Q: What does rev-vdW-DF2 give for the Ta-W compound TaW<sub>4</sub> (#139)?
A: The atomic volume is 16.2 Å³/atom.

Q: What does rSCAN give for Ti2N2O (I4/mmm) (remark: doubtful)?
A: The hole effective mass (harmonic mean over directions) is 0.532 m₀.

Task: estimate the r²SCAN+D3(BJ) result for niobium tungsten sulfide (Nb<sub>3</sub>WS<sub>8</sub>) (#160) (remark: without LO-TO splitting).
Answer: highest Γ-point phonon frequency 404 1/cm

Q: What does DFT (PBEsol) give for Mg<sub>3</sub>Zn<sub>3</sub>S<sub>2</sub>Te<sub>3</sub>Se (#8)?
A: The atomic volume is 26.0 Å³/atom.

Task: estimate the r2SCAN meta-GGA result for B<sub>3</sub>N<sub>2</sub>P (#44) (ε<sub>biax</sub> = +3.6% in the (100) plane, all other strains zero) (remark: without LO-TO splitting).
Answer: highest Γ-point phonon frequency 925 1/cm

Q: What does DD-RSH-CAM+SOC give for CsTlCu<sub>2</sub>Br<sub>3</sub>Cl (#1) (-2.4% (001) biaxial strain)?
A: The computed band gap is 4.88 eV.

Q: What does DFT (PBEsol) give for VSi4C5 (P3m1)?
A: The atomic volume is 10.5 Å³/atom.

Q: What does HISS give for ordered Zn<sub>0.25</sub>Hg<sub>0.75</sub>Se (#38)?
A: The computed minimum direct energy gap is 0.795 eV.

Task: estimate the N12 result for MgHg<sub>2</sub>Se<sub>2</sub>Te (#44).
Answer: lowest optical-branch frequency at the BZ center (negative for an imaginary mode) 19.57 1/cm

Task: estimate the r²SCAN+rVV10 result for zinc hexafluorostannate (#148) (remark: doubtful: it relaxed to a cell whose proportions differ from the given one's by over 8%).
Answer: computed band gap 4.61 eV

Q: What does vdW-DF3-opt2 give for orthorhombic tridymite (silicon(IV) oxide) (#20)?
A: The computed minimum direct energy gap is 5.388 eV.
As measured, SiO2 (P42/mnm) has an optical gap of 8.75 eV (single crystal, 290 K, optical absorption threshold).

Q: What does PET-MAD-S 1.6 (machine-learned potential) give for B3N2As (C222)?
A: The Debye temperature from elastic constants is 1085 K.

Task: estimate the DFT (PBEsol) result for ZrPtNiCu (Pmmm).
Answer: atomic volume 14.3 Å³/atom

Task: estimate the DFT (PBEsol) result for copper arsenide (Cu<sub>2</sub>As) (#129).
Answer: mean density of states in a window of roughly ±0.2 eV centred on E<sub>F</sub> 0.326 states/eV per atom, ħω_p (directional average) 6.326 eV, Drude ħω_p (ab-plane component) 6.695 eV, c-axis Drude plasma frequency 5.512 eV, ρ<sub>0λ</sub> averaged over transport directions 10.26 10⁻¹⁶ Ω m² and basal-plane ρλ 9.467 10⁻¹⁶ Ω m²

Q: What does SCAN0 give for lanthanum lutetium sulfide (La<sub>3</sub>LuS<sub>6</sub>) (#156)?
A: The computed band gap is 3.89 eV.

Task: estimate the r2SCAN meta-GGA result for the Hf-Ta-Mo compound HfTaMo<sub>4</sub> (#65).
Answer: computed band gap 0.00 eV